DFT results

B20 cobalt monosilicide, Ge at the Si position, 1 in 16 / LAK (remark: doubtful: it includes the strain energy of another functional's geometry) / substitution energy E_sub: 1.01 eV
matlockite-type BaClF (100) surface in P4/nmm, no. 129, 8.9 Å film / LDA / E_vac − E_VBM: 6.60 eV
NbSiTa (11-20) surface in P3m1, no. 156, 8.4 Å film / PBE / nearest-neighbor distance averaged over all atoms: 2.508 Å / slab thickness d between the centres of the outermost atoms: 7.416 Å / min. internuclear distance: 2.443 Å
YTaO4 in P21/c / PBE / E_form: -3.27 eV atom⁻¹ [expt.: YTaO4 (M' monoclinic, P2/c): formation enthalpy = -2067 kJ/mol (powder, 298 K, oxide melt solution calorimetry with literature oxide enthalpies)]
Au3Pd (100) surface in C2/m, no. 12, 9.4 Å film / PBE / electron work function: 5.20 eV
S3Se2Zn5 in C2, no. 5 / LDA (remark: doubtful: it includes the strain energy of another functional's geometry) / E_form: -0.83 eV atom⁻¹
TaNbO5 in Pmm2 / PBEsol / lattice parameter a: 3.832 Å / b-axis length: 12.96 Å / c: 3.902 Å
Co2Fe3MnNi10 in P4mm, no. 99, middle pair / LDA (remark: doubtful: it includes the strain energy of another functional's geometry) / E_int of the pair (< 0 for attraction): -0.076 eV
Ta3Mo3N4 in P4mm, (110) surface, 6.5 Å film / PBE / specific surface energy: 2.10 J m⁻²
ZnS (zinc sulfide), slab model of the (110) surface, about 10 Å thick, with Se for the outermost S / PBEsol / electron affinity χ: 3.58 eV
ferroelectric LiNbO3 in R3c, (11-20) surface, 7.7 Å film / PBE / E_vac − E_VBM: 7.17 eV
L10 AgAu (110) surface, 6.2 Å film / PBEsol / average DOS within approximately ±0.2 eV of the Fermi level: 0.327 states/eV per atom